{"compound": "Al₂CuTa", "space_group": "I4/mmm, tetragonal", "system": "+3.38% shear strain between [100] and [001]", "method": "WC", "mean density of states in a window of roughly ±0.2 eV centred on EF [states/eV per atom]": 1.136, "mean magnitude of the group velocity on the Fermi surface [10⁵ m/s]": 2.671}
{"compound": "zinc tin antimonide", "space_group": "I-42d, tetragonal", "system": "-0.8% uniaxial strain along [001]", "method": "PBEsol", "total energy per atom referenced to zero strain [meV atom⁻¹]": 0.241, "uniaxial stress (+ tensile, − compressive) [GPa]": -0.306}
{"compound": "cubic perovskite strontium titanate", "system": "-1% uniaxial strain along [110]", "method": "PET-OMat-S+D3(BJ) (machine-learned potential)", "atomic volume [Å3/atom]": 11.9, "experiment": "unstrained SrTiO3 (Pm-3m): volume = 11.91 Å³/atom (diffraction)"}
{"compound": "Hf₂Se₆Sn", "space_group": "P-3m1, trigonal", "method": "PBE", "remark": "doubtful: it includes the strain energy of another functional's geometry", "ΔEf [eV per atom]": -0.99}
{"compound": "NbPtS₄", "system": "2D form, +2.4% biaxial strain in its plane", "method": "GFN1-xTB (tight binding)", "remark": "doubtful: the average over energy may be far from the value at the Fermi level itself, and can even change the other way", "mean density of states in a window of roughly ±0.2 eV centred on EF [states/eV per atom]": 0.743}
{"compound": "cubic perovskite O₃SrV", "method": "PBE", "remark": "doubtful", "net spin moment [μB per atom]": 0.07}
{"compound": "AlNiW₂", "space_group": "Pmm2, orthorhombic", "system": "at 8 GPa", "method": "PBE", "DOS at the Fermi level [states/eV per atom]": 1.000, "mean magnitude of the group velocity on the Fermi surface [10⁵ m/s]": 2.533}
{"compound": "rutile tin dioxide", "method": "LDA", "calculated minimum direct energy gap [eV]": 1.299, "experiment": "band gap = 3.6 eV (bulk)"}
{"compound": "Rh₂Si₂Th", "space_group": "I4/mmm, tetragonal", "method": "PBEsol", "remark": "without LO-TO splitting", "highest phonon wavenumber at q = 0 (without LO–TO splitting) [1/cm]": 415}
{"compound": "Ni₃PtSi₄", "space_group": "Pm, monoclinic", "system": "+0.5% biaxial strain in the (001) plane", "method": "MACE-MPA-0 (machine-learned potential)", "total energy per atom referenced to zero strain [meV atom⁻¹]": 0.467, "average in-plane stress (σxx + σyy)/2 (tensile > 0) [GPa]": 1.147}
{"compound": "Cu₄OS", "space_group": "P-43m, cubic", "system": "+2% uniaxial strain along [111], other dimensions held", "method": "HSE06", "calculated minimum direct energy gap [eV]": 2.464}
{"compound": "vanadium disilicide", "space_group": "I4/mmm, tetragonal", "method": "PBEsol", "remark": "without LO-TO splitting", "highest phonon wavenumber at q = 0 (without LO–TO splitting) [1/cm]": 405}